* wurtzite cadmium telluride (P6_3mc), at 2 GPa: Stillinger-Weber (force field) (remark: without LO-TO splitting) top zone-centre optical mode 179 cm-1; vs measured: CdTe (F-43m) at ambient pressure: highest zone-centre phonon 141 cm⁻¹ (Raman scattering)
* LiCu3 (Pm-3m), +2.4% shear strain between [110] and [001]: HSE06 (remark: doubtful) mean carrier speed at the Fermi energy 9.312 10⁵ m/s
* La3ScS6 (P3m1): PET-OMAD-S+D3(BJ) (machine-learned potential) C44 32.44 GPa, Poisson's ratio (Voigt–Reuss–Hill average) 0.386, longitudinal wave speed cL in a polycrystal 4.278 km s⁻¹, transverse elastic wave velocity in the polycrystal 1.841 km s⁻¹, θD^el 217.3 K
* ZrSeS4 (P2/m): vdW-DF3-opt2 effective mass of electrons 0.22 m_e
* PbCdSnS3 (P3m1): vdW-DF2 calculated smallest direct gap 0.734 eV
* Sn3Si7 (I-4m2): AM05+SOC (remark: doubtful: the average over energy may be far from the value at the Fermi level itself, and can even change the other way) density of states N(E) averaged over approximately EF ± 0.2 eV 0.136 states/eV per atom
* CsAgSe (P4/nmm): SG4 (remark: doubtful) low-frequency dielectric constant 13
* Y3Ru2Ni (P4/mmm), +2% biaxial strain in the (110) plane: PBEsol average volume per atom 19 Å³/atom
* InGa3Te3S (P3m1): PET-OMAD-S+D3(BJ) (machine-learned potential) compression modulus 35 GPa
* CaAl2Se4 (I422): PBEsol compression modulus 38 GPa
* K2NaTiOF5 (I4mm): r²SCAN average volume per atom 14 Å³/atom
* zirconium disulfide (R-3m): r²SCAN+D3(BJ) lowest optical phonon frequency at Γ (imaginary shown as negative) 161.7 cm-1, mean phonon thermal conductivity κph at a temperature of 300 K 11.74 W/mK, in-plane (⊥ c) lattice thermal conductivity at 300 K 16.16 W/mK, κl,avg (300 K, no isotope scattering) 11.92 W/mK; vs measured: ZrS2 (P-3m1): thermal conductivity 2.22 W/(m K)
* TaCu2 (I4/mmm): SevenNet-0 (machine-learned potential) (remark: doubtful: it relaxed to a cell whose proportions differ from the given one's by over 8%) compression modulus 128 GPa
* Al2S2BrI (Pmm2): r²SCAN+D3(BJ) formation energy -1.3 eV per atom
* AuPd (P3m1): WC density of states N(E) averaged over approximately EF ± 0.2 eV 1.072 states/eV per atom, mean carrier speed at the Fermi energy 3.186 10⁵ m/s
* CoZnI3Br (P1): rVV10 formation energy -0.7 eV per atom
* Ga3AlN4 (P3m1), -2.4% biaxial strain in the (0001) plane: GFN1-xTB (tight binding) ΔE vs. the undeformed cell 10.32 meV/atom, direction-averaged in-plane stress σip (positive for tension) -5.571 GPa
* scandium(III) selenide (R-3c): SCAN+rVV10 calculated band gap Eg 1.5 eV; vs measured: Sc2Se3 (Fddd): band gap 2.13 eV
* BeZnGe2As4 (I-4), +2.25% shear strain between [100] and [001]: mBJ calculated smallest direct gap 1.370 eV
* BaNiF6 (R-3m), +2% uniaxial strain along [1-100], other dimensions held: vdW-DF3-opt2 ΔE vs. the undeformed cell 1.471 meV/atom, σ (uniaxial, tension positive) 1.655 GPa
* PbHgSTe (Pmm2), on the lattice of CdHgSTe: SOGGA lowest optical phonon frequency at Γ (imaginary shown as negative) -73.00 cm-1
* L12 Ni3Fe (Pm-3m), -3% uniaxial strain along [110], other dimensions held: SevenNet-0 (machine-learned potential) lowest optical phonon frequency at Γ (imaginary shown as negative) 194.5 cm-1
* Ta2TiWC2 (P3m1): PBEsol formation energy -0.6 eV per atom
* SrCaMgAsSb (Cmc2_1): r²SCAN average volume per atom 30 Å³/atom
* Ag3NbS2TeSe (Cm): PBEsol direction-averaged hole mass mh (harmonic mean) 0.563 m_e, shear modulus (VRH average) 13.85 GPa, aggregate Young's modulus Y (VRH) 35.63 GPa, Γ-point frequency of the computational cell's topmost phonon branch 387.3 cm-1, energy of mixing ΔE_mix (reference states: Ag3NbS2Se2 and Ag3NbS2Te2, both in space group Cmm2) -2.531 meV/atom, Poisson's ratio (Voigt–Reuss–Hill average) 0.286
* Ca8SnGeP2 (I4/mmm), at 3 GPa: PBEsol lowest optical phonon frequency at Γ (imaginary shown as negative) 85.27 cm-1
* K3InI4 (I4/mmm), +2% uniaxial strain along [100]: r²SCAN calculated band gap Eg 2.6 eV
* RbKZnSn (P2_1/m), +3.6% biaxial strain in the (001) plane, other dimensions held: r²SCAN lowest optical phonon frequency at Γ (imaginary shown as negative) 37.75 cm-1
* Al6PAs5 (P-4m2), at 3 GPa: GFN1-xTB (tight binding) average volume per atom 21 Å³/atom
* In2GaAsP2 (Cm): HSE06 density of states N(E) averaged over approximately EF ± 0.2 eV 0.175 states/eV per atom
* MgSe (P42/mnm): HSE06 calculated band gap Eg 3.6 eV; vs measured: MgSe (zincblende, F-43m): band gap 4.0 eV
* Na2LiP (P6_3/mmc): LDA (VWN) calculated band gap Eg 0.8 eV